Crystal & Space group & Case & experiment & Method & Remark & Result \\
\hline
ZrGe & #63 & -3% (001) biaxial strain & - & HSE12 & - & volume 17.9 Å³ per atom \\
La4Pd2Zn2BC & I4/mmm & +2.4% uniaxial strain along [100], other dimensions held & - & PET-MAD-S 1.6 (machine-learned potential) & - & lowest optical phonon frequency at Γ (imaginary shown as negative) 31.08 cm^-1 \\
Ce2AuZnSi2 & P-6m2 & - & - & SevenNet-0 (machine-learned potential) & - & bulk modulus K 81 GPa \\
BaGaAlSe$_4$ & #125 & -1.5% (001) biaxial strain & - & HSE06 hybrid DFT & without LO-TO splitting & ω$_{max}$(Γ) 402 cm^-1 \\
α-AlAsO$_4$ & - & +0.75% (0001) biaxial strain & - & r2SCAN meta-GGA & - & lowest optical phonon frequency at Γ (imaginary shown as negative) 48.89 cm^-1 \\
Y$_2$ScInN$_4$ & #65 & pressurized to 2.5 GPa & - & PET-MAD-S 1.6 (machine-learned potential) & - & volume 13.3 Å³ per atom \\
Zn$_2$InGa$_3$O$_8$ & #166 & - & - & r2SCAN meta-GGA & - & computed band gap 2.69 eV \\
KCdSbCl6 & P312 & - & - & SCAN+rVV10 & doubtful: it includes the strain energy of another functional's geometry & formation enthalpy -1.41 eV/atom \\
LaCo2SbAs & Fmm2 & - & - & DFT (PBEsol) & - & DOS near E$_F$ (about ±0.4 eV) 0.675 states/eV per atom; spin polarisation near the Fermi level -15.54 %; highest Γ-point phonon frequency of the simulation cell 276.1 cm^-1; highest spin magnetic moment among all atomic sites 0.799 μ_B; mixing energy relative to LaCo$_2$As$_2$ and LaCo$_2$Sb$_2$ in the I4/mmm structure 7.526 meV/atom \\
Pb$_2$CGe & #42 & - & - & r2SCAN meta-GGA & - & DOS near E$_F$ (about ±0.2 eV) 0.323 states/eV per atom; mean Fermi velocity ⟨v$_F$⟩ 7.649 10⁵ m/s \\
Sr$_2$SH$_2$ & #139 & - & - & B1WC & - & computed E$_g$^dir 3.706 eV \\
LaP$_2$O$_4$I & #123 & - & - & r2SCAN+D3(BJ)-ATM & - & DOS near E$_F$ (about ±0.2 eV) 0.245 states/eV per atom \\
TiAuCl$_6$ & #2 & lattice fixed to that of ZrAuCl$_6$ & - & r2SCAN+D3(BJ) & - & lowest optical phonon frequency at Γ (imaginary shown as negative) 58.68 cm^-1 \\
SrAuIn$_2$Ge & #107 & -0.5% uniaxial strain parallel to [110] & - & r2SCAN meta-GGA & - & lowest optical phonon frequency at Γ (imaginary shown as negative) 52.31 cm^-1 \\
AgTaO3 & R-3c & - & AgTaO3 (R3c): volume = 12.10 Å³/atom (diffraction) & SevenNet-l3i5+D3(BJ) (machine-learned potential) & - & volume 12.3 Å³ per atom \\
Ta$_2$TiSi$_2$C$_5$ & #156 & under biaxial strain of -4.5% in the (11$\bar{2}$0) plane, other dimensions fixed & - & DFT (PBEsol) & without LO-TO splitting & ω$_{max}$(Γ) 870 cm^-1 \\